According to PBE, Fe₃V₃B₂C (space group P-62m) has an E_form of -0.45 eV atom⁻¹. At the HSE06 level, CuYNa₂Se₃ (space group P6₃/mmc) shows an E_form of -1.43 eV atom⁻¹. At the r2SCAN level, Pt₇Li (space group Fm-3m) shows an E_form of -0.27 eV atom⁻¹. According to HSE06, Si₂O₇S (space group P4₁2₁2) has an E_form of -2.21 eV atom⁻¹. At the r2SCAN level, Cr₁₆Co₄O₃₉ (space group Pmm2) shows an E_form of -1.97 eV atom⁻¹. At the r2SCAN level, Ra₃SiO₅ (space group I4/mcm) shows an E_form of -3.02 eV atom⁻¹. According to r2SCAN+rVV10, Zn₂P₂S₆ (zinc hexathiohypodiphosphate) (space group C2) has an E_form of -0.51 eV atom⁻¹. At the r2SCAN level, BaSrZr2O6 (space group Cmmm) shows an E_form of -3.57 eV atom⁻¹. At the r2SCAN+D4 level, ZrNbI5 (space group P-1) shows an E_form of -0.89 eV atom⁻¹. At the r2SCAN level, EuBiS2F (space group P4/nmm) shows an E_form of -1.99 eV atom⁻¹. At the PBE level, RbPbF₃ (rubidium lead trifluoride) (space group Pnma) shows an E_form of -2.50 eV atom⁻¹. According to r2SCAN+rVV10, GaPb₂O₃Br (space group P3) has an E_form of -1.46 eV atom⁻¹. According to r2SCAN, Li₁₀Ge₅IrO₁₈ (space group P1) has an E_form of -1.93 eV atom⁻¹. At the r2SCAN level, KNb₃O₈ (potassium triniobate) (space group Pm-3m) shows an E_form of -2.31 eV atom⁻¹. At the r2SCAN+rVV10 level, MgCl₂ (anhydrous magnesium chloride) (space group Pa-3) shows an E_form of -2.13 eV atom⁻¹. Measurements on MgCl2 (R-3m) find a formation enthalpy of -641.7 kJ/mol (298 K, reviewed thermochemical data). According to HSEsol, CsSrBr₃ (cesium strontium bromide) (space group Imma) has an E_form of -2.20 eV atom⁻¹.